Calculated properties

Task: estimate the LDA result for YPtBi in F-43m (+1.6% uniaxial strain along [001]).
Answer: volume 24.3 Å³ per atom

Q: What does PBE+D3(BJ) give for WTe2 in Pmn21 (+2% uniaxial strain along [010])?
A: The volume is 24.9 Å³ per atom.

Task: estimate the PET-MAD-S 1.6 (machine-learned potential) result for W5Ge3 in P63/mcm (+1.5% biaxial strain in the (0001) plane).
Answer: volume 15.5 Å³ per atom

Task: estimate the BLYP result for vacancy-ordered double perovskite Cs2WCl6 in Fm-3m.
Answer: volume 35.5 Å³ per atom
In experiments on Cs2WCl6 (Fm-3m), the volume is 29.87 Å³/atom (293 K, diffraction).

Q: What does SevenNet-l3i5 (machine-learned potential) give for Na2SeO4 in Fddd?
A: The volume is 14.6 Å³ per atom.
Measurements on it find a volume of 13.94 Å³/atom (diffraction).

Task: estimate the PET-OMat-S (machine-learned potential) result for NiFeO3 in R32.
Answer: volume 10.2 Å³ per atom

Q: What does r²SCAN give for ScGa2In3N6 in C2/m?
A: The volume is 11.4 Å³ per atom.

Task: estimate the MACE-MPA-0 (machine-learned potential) result for CoFe in R-3m.
Answer: volume 11.6 Å³ per atom
As measured, CoFe (Pm-3m) has a volume of 11.66 Å³/atom (diffraction).

Task: estimate the PBE result for ZnSb2 in Pa-3.
Answer: volume 25.8 Å³ per atom

Task: estimate the PET-OMat-S (machine-learned potential) result for VP2O7 in P21/c.
Answer: volume 13.5 Å³ per atom
In experiments on VP2O7 (P21), the volume is 12.38 Å³/atom (diffraction).

Q: What does PBE give for ScFeRh in Imma (+1.5% biaxial strain in the (001) plane)?
A: The volume is 15.7 Å³ per atom.

Q: What does PET-OMat-S (machine-learned potential) give for MnZnCo4S8 in F-43m?
A: The volume is 16.0 Å³ per atom.

Task: estimate the PBEsol result for HfZr2NbO8 in Pmm2.
Answer: volume 10.8 Å³ per atom

Task: estimate the MACE-MPA-0 (machine-learned potential) result for RuCoAl2 in P4/mmm.
Answer: volume 12.7 Å³ per atom

Q: What does EAM (force field) give for CoNi2Al3 in P4/mmm (-1% biaxial strain in the (001) plane)?
A: The volume is 11.4 Å³ per atom.

Task: estimate the PBE+D3(BJ) result for SnMgO2 in P21/m.
Answer: volume 16.0 Å³ per atom